DFT results

compound; space group; functional; bulk modulus [GPa]; experiment
ordered Sc0.5In0.5N; R-3m; PET-MAD-S 1.6 (machine-learned potential); 193; -
Be2Zn3S2Te3; R3m; PET-OMat-S (machine-learned potential); 54; -
rubidium scandium telluride RbScTe2; R-3m; DFT (PBEsol); 33; -
Hf2SSe3; C2/m; r2SCAN+D3(BJ); 34; -
ordered Mg0.25Cd0.25Zn0.5Te0.25S0.75; Cm; SevenNet-0+D3(BJ) (machine-learned potential); 58; -
Hf2InN; R3m; PET-OMAD-S (machine-learned potential); 140; -
ordered Cs0.25Rb0.75I2; Cm; r2SCAN meta-GGA; 8; -
TaB2 (tantalum diboride); Pmmn; BEEF-vdW; 251; TaB2 (AlB2-type hexagonal, P6/mmm): bulk modulus 336.3 GPa (powder, equation of state from high-pressure X-ray diffraction)